DFT results

With DFT-PBEsol, we obtain for ZnCu3NiCo3 (space group P-6m2, No. 187) (at 2 GPa) a theoretical band gap of 0.00 eV.
With DFT-PBEsol, we obtain for MoWO6 (space group P21, No. 4) (-1.5% [010] uniaxial strain) (remark: doubtful) a unit-cell edge length c of 7.559 Å, a smallest first-neighbour distance of tungsten of 1.769 Å and a maximum distance from W to its first-shell neighbors of 2.135 Å.
Calculations on a two-dimensional (2D) nanosheet of BiCl3 (-1.2% equibiaxial in-plane strain) with DFT-PBEsol yield an average nearest-neighbor distance of 2.717 Å, a thickness d from the bottommost to the topmost atom of 3.122 Å, a smallest first-neighbour distance of chlorine of 2.717 Å and a maximum distance from Cl to its first-shell neighbors of 2.717 Å.
Calculations on AlGaNP (space group P3m1, No. 156) with PET-OMat-S (machine-learned potential) (remark: without LO-TO splitting) yield a highest phonon wavenumber at q = 0 (without LO–TO splitting) of 522 cm⁻¹.
Experiment gives unstrained WSe2 (P63/mmc) a smallest direct gap of 1.69 eV (0 K, reflectance of the A exciton). Calculations on 2H-WSe2 (space group P63/mmc, No. 194) (-0.75% (0001) biaxial strain) with DFT (LDA) yield a theoretical direct gap Eg,dir of 1.646 eV.
Calculations on NbTaC (space group P-3m1, No. 164) with DFT-r2SCAN yield an average volume per atom of 14.0 Å3/atom.
With DFT (LDA), we obtain for Ti3NiCu2S8 (space group R-3m, No. 166) (+1.6% (0001) biaxial strain) a theoretical band gap of 0.00 eV.
Calculations on NaKH4N2 (space group Pm, No. 6) (at 1.5 GPa) with DFT (LDA) yield an average volume per atom of 9.9 Å3/atom.
Calculations on Bi2Te2S (space group R-3m, No. 166) with PBE+D3(BJ) yield a lowest zone-center optical phonon frequency (negative if imaginary) of 40.83 cm⁻¹.
With HSE03, we obtain for a two-dimensional (2D) nanosheet of TiHfS2Se2 (+0.8% equibiaxial in-plane strain) a theoretical band gap of 0.82 eV.
Calculations on a two-dimensional (2D) nanosheet of WSeTe (-1% equibiaxial in-plane strain) with r2SCAN+D3(BJ) (remark: doubtful) yield a CBM effective mass of 0.53 mₑ.
Calculations on Sc2Cd2O5 (space group P-3m1, No. 164) (at 4 GPa) with rev-vdW-DF2 yield a unit-cell edge length a of 3.237 Å, a unit-cell edge length c of 12.28 Å, a density of 5.883 g/cc, an average nearest-neighbor distance of 2.184 Å and an average distance from the Sc site to its 3 nearest neighbors of 2.005 Å.
Experiment gives CdTe (P63mc) a band gap of 1.47 eV (film, UV-Vis absorption). Calculations on wurtzite CdTe with DFT-PBEsol yield a theoretical band gap of 0.69 eV.
Calculations on V2W2CN3 (space group Pmm2) with optB88-vdW yield a formation energy per atom of -0.65 eV/atom.
With PBE+D3(BJ), we obtain for Hf3VS8 (space group P2/m) (+1% uniaxial strain along [010]) a N(E) within ~0.4 eV of EF of 0.296 states/eV per atom, a spin polarisation near the Fermi level of 77.99 %, a maximum local spin moment of 1.071 Bohr magnetons, a total energy per atom referenced to zero strain of 0.854 meV per atom and a uniaxial stress (tension positive) of 1.266 GPa.
In experiments on SnO2 (P42/mnm) at ambient pressure, the electron mass is 0.3 m_e (density-of-states). Calculations on rutile SnO2 (space group P42/mnm) (at 12 GPa) with DFT (LDA) yield a CBM effective mass of 0.22 mₑ.